C6H9Br2IN2 (P-1): theory against experiment

Volume. Calculations give 12.67 Å³/atom with r²SCAN+rVV10. Measurements give 13.57 Å³/atom (293 K, diffraction).